Calculated properties

Compound	Space group	System	Functional	Atomic volume [Å³/atom]	experimental value
GaNb3N6	P-3m1	-	r2SCAN	11.9	-
BiSbF	C2/m	-	r2SCAN+rVV10	24.8	-
nickel hafnium oxide (Ni₂HfO₄)	P2/c	-	r2SCAN+U	10.6	-
NiGaTe2	R-3m	-	r2SCAN+rVV10	23.0	-
BeGe₅Sb₂	P4̄m2	-	r2SCAN	24.1	-
magnesium zinc telluride (MgZn₂Te₃)	P3₁	-	r2SCAN+rVV10	29.9	-
scandium manganese silicide (ScMnSi)	Pnma	-	r2SCAN	16.5	-
indium tungsten oxide (In₂WO₃)	P1̄	-	r2SCAN	16.4	-
Rb₆NiPd₂Cr₆Te₁₂	Fmmm	-	r2SCAN+rVV10	31.5	-
ScIrSbTe5	P1	-	r2SCAN+rVV10	28.8	-
cesium iron selenide (CsFeSe₂)	C2/c	-	r2SCAN+rVV10	31.8	-
In₂SbTe₅	C2/m	-	r2SCAN+rVV10	37.0	-
niobium germanide (Nb₄Ge₃)	P3̄m1	-	r2SCAN	17.2	-
Ca₂CuIn intermetallic	Pmmn	-	r2SCAN	26.2	-
ScCr3As3	R3m	-	r2SCAN+rVV10	17.7	-
manganese aluminum boride (MnAl₂B₆)	R3̄m	-	r2SCAN	8.4	-
Sb(TeO₃)Cl	R32	-	r2SCAN	21.0	-
SrMn3HfN5	Cmcm	-	r2SCAN	12.8	-
strontium tungsten germanide (SrW₅Ge₃)	Pmma	-	r2SCAN	18.9	-
Ba₂Sb₂Te₅	Pbam	-	r2SCAN	37.9	-
MnS2	I-42d	-	r2SCAN+rVV10	21.3	MnS2 (Pa-3): volume = 18.76 Å³/atom (diffraction)
tantalum vanadium germanide (TaVGe₂)	C2/m	-	r2SCAN	17.1	-
cobalt aluminum sulfide (CoAlS₃)	Pnma	-	r2SCAN	18.8	-
palladium sulfide (Pd₂S)	P2₁2₁2	spin-unpolarized	r2SCAN+rVV10	16.6	-
AgAu(OH)₂	C2	-	r2SCAN+rVV10	11.7	-
HfTi₄Mn₂ intermetallic	R3̄m	-	r2SCAN	15.8	-
aluminum oxide (Al₃O₅)	C2/m	-	r2SCAN	10.3	-
Cs5BaMg6Mn6Bi12	Pmm2	-	r2SCAN	33.8	-
lead titanium oxide (Pb₂TiO₃)	P4/mmm	-	r2SCAN+U+rVV10	17.1	-
W3Be4B4	Immm	-	r2SCAN	8.9	-
Au₂NbSbO₆	C2/m	-	r2SCANh	14.7	-
vanadium tungsten silicide (VWSi₂)	Pm	-	r2SCAN	13.4	-